Simulation summary

[DD-r2SCANH] Rb₂PdF₆ (P3̄m1): calculated band gap = 7.44 eV
[LDA] Ba2MgAu (Amm2): calculated band gap = 0.00 eV
[r2SCAN] Al₃BN₂P₂ (P4̄m2): calculated band gap = 0.70 eV
[HSE06] CuCd₂AlSe₄ (I4̄2m), in the CuZn₂AlSe₄ lattice: calculated band gap = 2.22 eV
[LDA] Nowotny–Juza LiZnN: calculated band gap = 0.93 eV; vs observed: band gap = 1.91 eV (at an unstated temperature)
[PBEsol+DMFT] Ti₄GePN₂ (P6̄m2): calculated band gap = 0.00 eV
[HISS+SOC] Ca₂CdAsSb (Cmc2₁), in the Ca₂MgAsSb lattice: calculated band gap = 1.45 eV
[HISS] Hf₂Mn₃Ga (R3̄m), (0001) in-plane biaxial strain of +1%: calculated band gap = 0.00 eV
[HSE06] PdTeO₃ (P2₁/m), (001) in-plane biaxial strain of -1%: calculated band gap = 1.93 eV
[GLLB-SC] ScGaN2 (P3m1): calculated band gap = 3.73 eV
[PBEsol] ZnAg₃ (Pmmm), in the MgAg₃ lattice: calculated band gap = 0.00 eV
[HSE06] YZrCu2Sn2 (P-6m2): calculated band gap = 0.00 eV
[PBE0] chalcopyrite ZnSnN₂ (I4̄2d): calculated band gap = 1.79 eV
[HSE06] LiLaSe₂ (P3̄m1): calculated band gap = 2.57 eV
[DD-RSH-CAM] Pb₂SrS₃ (P3̄m1): calculated band gap = 1.78 eV
[LDA] Ti₅Ir (Cmmm): calculated band gap = 0.00 eV